First-principles data

Formula	Symmetry	Case	expt.	Functional	Remark	Result
Sc3O	P6322, no. 182	-	-	PBEsol	-	density of states within about 0.2 eV of the Fermi level 1.413 states/eV per atom
C6H8Cl2N2Ni	P2/c, no. 13	-	-	rVV10	-	energy of formation -0.29 eV/atom
Ni7AuSn8	P-3m1	-	-	SevenNet-0 (machine-learned potential)	-	volume 18.2 Å³/atom
Zn2Cd5STe6	Cm, no. 8	-	-	PET-OMat-S+D3(BJ) (machine-learned potential)	-	bulk modulus 44 GPa
ordered Hf0.75Zr0.25Ru	Fmmm, no. 69	-	-	PBEsol	-	energy of formation -0.73 eV/atom
AgAlO2	P63/mmc	-	-	PBEsol+D3	-	mean electron mass 0.50 m_e
Tl3Pu	Pm-3m, no. 221	-	-	HSE06	-	volume 27.1 Å³/atom
Sr2MgTe3	P-3m1	P3m1 order with 33% unlike pairs	-	r2SCAN	-	volume 33.7 Å³/atom
Sr2CuNiO3Se	P4/nmm	-	-	r2SCAN+rVV10	-	calculated band gap 0.00 eV
Ta4Zr2TiHfGe4	P4mm, no. 99	ε_[100] = -1%, uniaxial	-	r2SCAN	-	volume 18.1 Å³/atom
Fe3MnN4	Amm2, no. 38	-	-	r2SCAN	-	density of states within about 0.4 eV of the Fermi level 0.694 states/eV per atom; energy relative to the I-42m order -1.397 meV/atom
HgCa3O	Pm-3m, no. 221	-	-	r2SCAN-L	-	energy of formation -1.43 eV/atom
Mg2GeO4	I-42d, no. 122	-	Mg2GeO4 (Fd-3m): highest zone-centre phonon 777 cm⁻¹ (powder, Raman)	SevenNet-l3i5 (machine-learned potential)	without LO-TO splitting	top optical phonon 736 cm-1
AsSeBr	P3m1, no. 156	-	-	PET-OMat-S+D3(BJ) (machine-learned potential)	-	volume 25.8 Å³/atom
Ga4Ca3Si2	C2/m, no. 12	-	-	r2SCAN	-	density of states within about 0.2 eV of the Fermi level 0.266 states/eV per atom
Cu3Co2	R-3m, no. 166	-	-	r2SCAN+rVV10	-	energy of formation 0.05 eV/atom
BiSbSeTe2	C2	-	-	HSE06	-	calculated smallest direct gap 0.938 eV
Al5Cu2Ta	I4/mmm, no. 139	at p = 6 GPa	-	HISS+SOC	-	density of states within about 0.2 eV of the Fermi level 0.241 states/eV per atom
Ti6O	P-31m	-1.2% biaxial strain in the (11-20) plane	unstrained Ti6O (P-31m): a = 5.13, c = 4.74 Å (diffraction)	r2SCAN	-	lattice constant a 5.071 Å; lattice constant c 4.669 Å; density 4.789 g/cm³; mean distance to the nearest neighbour 2.078 Å; shortest distance from O to its first shell of neighbours 2.071 Å; longest distance from O to its first shell of neighbours 2.094 Å
Pd2ZrAg	P63/mmc, no. 194	-	-	vdW-DF-cx	-	energy of formation -0.41 eV/atom
Co2TaY2	Immm, no. 71	biaxially strained by -3% in the (001) plane	-	PBEsol	-	volume 18.0 Å³/atom
ScB3N4	Amm2, no. 38	ordered Ima2 structure	-	HSE06+BSE	-	binding energy of the lowest direct exciton 0.421 eV; energy of the lowest bright exciton 1.426 eV; onset of strong absorption (10 per μm) 1.335 eV
MoTa2Si2	P4/mbm, no. 127	-	-	r2SCAN	-	lattice constant a 6.548 Å; lattice constant c 3.540 Å; density 11.24 g/cm³; mean distance to the nearest neighbour 2.506 Å
CrOCl	-	free-standing 2D crystal	-	PBEsol+U	-	largest spin moment on one atom 3.056 μB